Computed values

We ran SevenNet-l3i5 (machine-learned potential) on CaPd2PAs [P4mm] and found that its elastic constant C44 is 11.63 GPa.

We ran hybrid DFT (HSE06) on Na2H2OS [Pm] (uniaxial [001] strain of +1.6%) and found that its calculated smallest direct gap is 4.688 eV.

When tetragonal rutile tin dioxide (biaxial ε_∥ = -1%, (110) plane) is calculated with DFT (LDA), the energy relative to the unstrained cell is 3.988 meV/atom and the mean in-plane stress, positive in tension is -5.569 GPa.

We ran mBJ on scandium aluminate perovskite (biaxial ε_∥ = +1.5%, (010) plane) and found that its calculated band gap is 5.57 eV.

When calcite LuBO3 [R-3c] is calculated with r2SCAN+D3(BJ), the calculated band gap is 5.72 eV.

When In2GaAlO6 [P-6m2] (uniaxial [0001] strain of +1%) is calculated with DFT (PBE), the calculated smallest direct gap is 1.948 eV.

When Ba2SnTiO6 [P4/mmm] is calculated with MACE-MPA-0 (machine-learned potential), the volume is 13.8 Å³/atom.

We ran WC on CuRhAs [P-62m] (remark: doubtful: it includes the strain energy of another functional's geometry) and found that its formation energy is -0.16 eV/atom.

When Mg4Te3Se [P-43m] is calculated with PET-OMAD-S (machine-learned potential), the volume is 31.4 Å³/atom.

When CsLaMoO5 [P4/nmm] (at 3 GPa) is calculated with DFT (PBEsol), the lattice constant a is 5.799 Å, the lattice constant c is 8.168 Å, the density is 5.414 g/cm³ and the mean distance to the nearest neighbour is 2.053 Å.

We ran DFT (PBE) on Ba2ZrTiO6 [Fm-3m] (-3.6% uniaxial strain along [001]) and found that its calculated smallest direct gap is 2.268 eV.

When CdHgBr4 [C2/m] is calculated with PBE+D3(BJ), the bulk modulus is 19 GPa.

When WMoSi4 [C2/m] (uniaxial [100] strain of -1%) is calculated with PET-OMat-S (machine-learned potential), the volume is 13.5 Å³/atom.

When RePdAgIn [F-43m] is calculated with DFT (r2SCAN), the calculated band gap is 0.00 eV.

We ran DFT (r2SCAN) on KV3F10 [P63mc] and found that its largest spin moment on one atom is 1.860 μB.

When TaWCSi [R3m] (same cell size and shape as TaNbCSi) is calculated with DFT (PBE), the mean distance to the nearest neighbour is 2.304 Å and the mean distance from the W site to its 3 nearest neighbours is 2.134 Å.

We ran PET-OMAD-S+D3(BJ) (machine-learned potential) on β-silicon nitride (uniaxial [0001] strain of +2.25%) (remark: without LO-TO splitting) and found that its highest zone-center phonon frequency is 1019 cm-1. Measurements on unstrained Si3N4 (P63/m) find a highest zone-centre phonon of 1047 cm⁻¹ (Raman).

When Cd3SeTe2 [P3m1] (-3.6% uniaxial strain along [0001]) is calculated with GW (G0W0 from PBE), the calculated band gap is 1.02 eV.

When gallium nitride (GaN) [R-3m] is calculated with GFN1-xTB (tight binding), the volume is 14.2 Å³/atom. Measurements on GaN (P63mc) find a volume of 11.52 Å³/atom (diffraction).

When SnZnSSe [P3m1] is calculated with PET-OMat-S (machine-learned potential), the volume is 28.7 Å³/atom.

We ran optB88-vdW on Zr2SiGe [C2/m] and found that its formation energy is -0.56 eV/atom.

When ZrTi3N4 [Cmmm] (uniaxial [100] strain of +1%) is calculated with CHGNet 0.3.0 (machine-learned potential), the energy relative to the unstrained cell is 0.504 meV/atom and the uniaxial stress, positive in tension is 1.544 GPa.

We ran DFT (PBE) on CdNiO2 [P3m1] (same cell size and shape as CdZnO2) and found that its density of states within about 0.2 eV of the Fermi level is 0.477 states/eV per atom, its mean Fermi velocity is 1.779 10⁵ m/s, its spin polarisation near the Fermi level is -94.25 % and its largest spin moment on one atom is 1.583 μB.

We ran RPBE on SnSSe [R3m] (remark: doubtful: it includes the strain energy of another functional's geometry) and found that its formation energy is 0.04 eV/atom.